Crystal  Symmetry  observed  Method  V/N [A^3/atom]
CuCd2AlTe4  I-42m  -  r2SCAN  31.1
orthorhombic magnesium selenate  Cmcm  -  optB86b-vdW  12.2
Ga2GeO5  Cmcm  -  r2SCAN  10.7
Nb2VAlB8  P6/mmm  -  r2SCAN  8.7
tetragonal AgZnInTe3  I-42d  -  r2SCAN+rVV10  31.6
monoclinic Li3PaS4  P2/c  -  r2SCAN+rVV10  19.1
Ca2Pt3O8  C2/m  Ca2Pt3O8 (R-3m): volume 13.13 Å³/atom (diffraction)  r2SCAN  13.1
tetragonal bismuth oxytelluride  I4/mmm  -  r2SCAN+rVV10  20.1
WPd72Si23  P1  -  r2SCAN  14.6
cubic Ta3Cr3N  Fd-3m  -  r2SCAN  13.2
tetragonal Sr2TaVO6  I4/m  -  r2SCAN  12.4
MgGa2S4  Imma  MgGa2S4 (C2/c): volume 20.81 Å³/atom (diffraction)  r2SCAN  19.1
triclinic Fe4Ni3  P-1  -  r2SCAN  11.3
monoclinic BaAlBO4  C2  -  r2SCAN  15.2
tetragonal Cu2PtGa  P4/mmm  -  r2SCAN  13.1
rhombohedral SrBiO3  R3  SrBiO3 (P21/c): volume 15.38 Å³/atom (diffraction)  r2SCAN  16.4